Simulation summary

Formula; Space group; Case; lab value; Theory; Remark; Result
ZrHf3O8; C2/m; at 6 GPa; -; LDA; -; electron effective mass 0.73 electron masses
trigonal Hf1 S1 Se1; P3m1, no. 156; under +4.5% shear between [0001] and [1-100]; -; rev-vdW-DF2; -; calculated smallest direct gap 1.590 eV
IrAg3; Pnnm; -; -; GGA-PBE; -; "density of states within about 0.2 eV of the Fermi level 0.564 states/eV per atom; spin polarisation near the Fermi level 8.39 %; largest spin moment on one atom 0.520 μB"
orthorhombic Pt2 Si3 V1; Pmc2_1, no. 26; -; -; TPSS; -; density of states within about 0.4 eV of the Fermi level 0.348 states/eV per atom
monoclinic O4 Si1 Ti1; C2, no. 5; -; -; MACE-MPA-0 (machine-learned potential); -; lowest optical phonon at the zone centre (negative if imaginary) 39.25 cm⁻¹
orthorhombic O4 Ta1 Y1; Pmn2_1, no. 31; -; O4 Ta1 Y1 (P2/c): volume 12.25 Å³/atom (diffraction); SevenNet-l3i5 (machine-learned potential); -; volume 22 Å³ per atom
Ni1 Te1; -; atomically thin sheet, biaxial strain ε∥ = +1.2%; -; LDA; -; density of states within about 0.2 eV of the Fermi level 0.928 states/eV per atom
Ca3Hg2; P4/mbm; +1.5% biaxial strain in the (110) plane, other dimensions held; -; GGA-PBE; -; "mean distance to the nearest neighbour 3.280 Å; shortest distance from Hg to its first shell of neighbours 3.256 Å; longest distance from Hg to its first shell of neighbours 3.444 Å"
InGa5Al2Se8; P3m1; -1.5% biaxial strain in the (0001) plane; -; PBE+D3(BJ); -; electron effective mass 0.46 electron masses
monoclinic As2 Ga1 In1; C2/m, no. 12; -; -; GGA-PBE; -; volume 22 Å³ per atom
GeSe2; -; sheet, on the lattice of HfSe2; -; r²SCAN; -; electron effective mass 0.29 electron masses
monoclinic Pb4 Se1 Te5 Zn2; Pm, no. 6; -; -; GGA-PBE; -; "shortest distance from Se to its first shell of neighbours 2.932 Å; longest distance from Se to its first shell of neighbours 3.174 Å"
monoclinic Co1 Hf1 Ni2 Si4; Pm, no. 6; under uniaxial strain of +1.6% in the [100] direction; -; SevenNet-l3i5 (machine-learned potential); -; "energy relative to the unstrained cell 1.893 meV/atom; uniaxial stress, positive in tension 2.708 GPa"
orthorhombic Ga2 In1 P3; C222_1, no. 20; -; -; r²SCAN; doubtful: it includes the strain energy of another functional's geometry; formation energy -0.5 eV per atom
rhombohedral In1 O4 Sc1 Zn1; R3m, no. 160; under uniaxial strain of -0.8% in the [11-20] direction; -; GGA-PBEsol; -; calculated band gap 1.8 eV
rhombohedral As4 Ga5 P1; R3m, no. 160; -; -; GFN1-xTB (tight binding); -; volume 24 Å³ per atom
Ba2InSbO6; P4/mmm; -; -; PBE+D3(BJ); -; formation energy -2.1 eV per atom
Se1 Te1 W1; -; atomically thin sheet; -; WC; -; ionization energy 4.7 eV
monoclinic Mo2 S8 Sn1 Ti1; C2/m, no. 12; -0.8% (001) biaxial strain; -; GFN1-xTB (tight binding); -; "density of states within about 0.4 eV of the Fermi level 0.655 states/eV per atom; energy relative to the unstrained cell 0.428 meV/atom; mean in-plane stress, positive in tension -0.592 GPa"
C1 I1 Y1; -; atomically thin sheet, in-plane uniaxial ε = +4.5%, ⊥ shortest lattice translation; -; revPBE; -; work function 4.4 eV
trigonal Cd3 Hg1 S3 Se1; P3m1, no. 156; -; -; optB88-vdW; -; "shear modulus (Hill average) 13.88 GPa; Young's modulus (Hill average) 38.48 GPa; elastic constant C11 75.45 GPa; elastic constant C12 48.64 GPa; elastic constant C13 42.79 GPa; elastic constant C33 86.35 GPa"
rhombohedral Al2 Li3; R-3m, no. 166; -; -; MACE-MPA-0 (machine-learned potential); -; volume 16 Å³ per atom
orthorhombic Al1 As3 Ba3; Cmce, no. 64; under +2.25% shear between [010] and [001]; -; GGA-PBE; -; "mean distance to the nearest neighbour 2.881 Å; shortest distance from As to its first shell of neighbours 2.530 Å; longest distance from As to its first shell of neighbours 2.553 Å"
SnO2; P6422; -; SnO2 (P42/mnm): volume 11.97 Å³/atom (diffraction); LAK; -; volume 23 Å³ per atom
cubic Ag3 Pt1; Pm-3m, no. 221; +1.5% (001) biaxial strain; -; MS2; -; calculated band gap 0.0 eV
orthorhombic Mg2 Na4 S3 Se1; Fmm2, no. 42; under uniaxial strain of +3% in the [010] direction; -; GGA-PBEsol; -; calculated band gap 2.5 eV
Al3Sn; P63/mmc; -; -; rSCAN; doubtful: it includes the strain energy of another functional's geometry; formation energy 0.2 eV per atom
trigonal Gd1 Lu1 O3; P3m1, no. 156; at the lattice parameters of LaGdO3; -; GGA-PBEsol; -; largest spin moment on one atom 6.781 μB
LaTi2SbO6; Cm; at 16 GPa; -; AM05; -; density of states within about 0.2 eV of the Fermi level 0.172 states/eV per atom
CdHgSe2; P-4m2; at 4 GPa; -; LDA; -; change in volume -5.786 %
α-Zr; P63/mmc; +3% biaxial strain in the (10-10) plane; -; PET-OMat-S (machine-learned potential); -; lowest optical phonon at the zone centre (negative if imaginary) 58.12 cm⁻¹
trigonal Mo1 S3 Te1 V1; P3m1, no. 156; (0001) plane strained biaxially by +2.4%, remaining dimensions unchanged; -; LDA; -; calculated band gap 0.0 eV